First-principles data

PET-OMAD-S (machine-learned potential) predicts that clausthalite (lead(II) selenide) (+0.75% biaxial strain in the (001) plane) has a strain energy per atom of 1.256 meV/atom and an avg. in-plane stress (+ = tension) of 0.934 GPa.
PET-OMAD-S (machine-learned potential) gives boron thiophosphate in I-4 an isotropic shear modulus μ (Hill approximation) of 31.23 GPa, a VRH-averaged elastic modulus E of 75.41 GPa, a c11 of 90.12 GPa, a c12 of 7.53 GPa, a c13 of 30.07 GPa and a c33 of 70.76 GPa.
When SrS (rock salt, Fm-3m) at ambient pressure is measured, the band gap is 4.3 eV (indirect). GW (G0W0 from PBE) gives rock-salt strontium sulphide (at 2 GPa) a theoretical band gap of 3.96 eV.
As measured, TaN (P6/mmm) has a volume of 11.28 Å³/atom (diffraction). r2SCAN predicts that tantalum mononitride in P6_3mc has an average volume per atom of 12.9 Å3/atom.
PBEsol predicts that PdAuInSb in P3m1 has a lowest Γ-point phonon frequency excluding acoustic modes (imaginary reported as negative) of 75.80 1/cm, a ρ_ph(300 K) in the ab plane of 12.80 micro-ohm cm, a phonon-limited resistivity along the c axis at 300 K of 22.31 micro-ohm cm, a total EPC strength λ of 0.430 and an electronic mean free path at T = 300 K of 9.039 nm.
PBEsol gives As3SbSn4 in Pm-3m an average volume per atom of 24.7 Å3/atom.
PBEsol gives Cl4K3Na in Pm-3m a ρ of 2.057 g/cm^3, a mean NN distance of 3.054 Å, a lattice parameter a of 6.107 Å, an average bond length from Na to its 6 closest atoms of 3.054 Å and an average bond length from K to its 6 closest atoms of 3.054 Å.
In experiments on AgGaTe2 (I-42d), the bulk modulus is 41.21 GPa (powder). PET-OMAD-S (machine-learned potential) gives AgGaTe2 in I-42d a bulk modulus K of 46 GPa.
r2SCAN predicts that TaRhCo2 in P4/mmm has a Debye temperature from elastic wave velocities of 486.1 K.
When unstrained BAs (zincblende, F-43m) is measured, the thermal conductivity is 1300 W/(m K) (single crystal, 298 K, nearly defect-free). PET-MAD-S 1.6 (machine-learned potential) gives cubic boron arsenide (-2.25% uniaxial strain along [110]) a lattice thermal conductivity (κ_xx + κ_yy + κ_zz)/3 at 300 K of 1220 W/(m K) and an isotropic average of the lattice thermal conductivity tensor at 300 K in the absence of isotopic disorder of 1387 W/(m K).
In experiments on NiB (Cmcm), the volume is 8.02 Å³/atom (diffraction). r2SCAN predicts that NiB in Cmcm has an average volume per atom of 7.9 Å3/atom.
In the lab, AlAs (F-43m) shows a volume of 22.67 Å³/atom (diffraction). PET-OMAD-S+D3(BJ) (machine-learned potential) gives aluminum arsenide an average volume per atom of 22.2 Å3/atom.
PBEsol gives TiN in Fm-3m (on the lattice of TiC) a total EPC strength λ of 0.813 and an electronic mean free path at T = 300 K of 3.167 nm.
In experiments on unstrained ZnO (wurtzite, P63mc), the band gap is 3.37 eV (bulk). PBE gives zinc(II) oxide (+3.6% biaxial strain in the (0001) plane) a theoretical band gap of 0.81 eV.
Experiment gives unstrained PtCu3 (ordered Cu3Au type, Pm-3m) a = 3.682 Å. PBEsol gives PtCu3 in Pm-3m (+0.75% biaxial strain in the (111) plane) a lattice parameter a of 3.678 Å, a ρ of 12.88 g/cm^3, a mean NN distance of 2.588 Å, a shortest bond length from Cu to its first coordination sphere of 2.588 Å, a longest Cu–X distance (X = first-shell neighbor) of 2.613 Å and a strain component in the direction normal to (111) of -0.661 %.
PBEsol gives BiCsSe2 in R-3m (remark: without LO-TO splitting) a top zone-centre optical mode of 152 1/cm.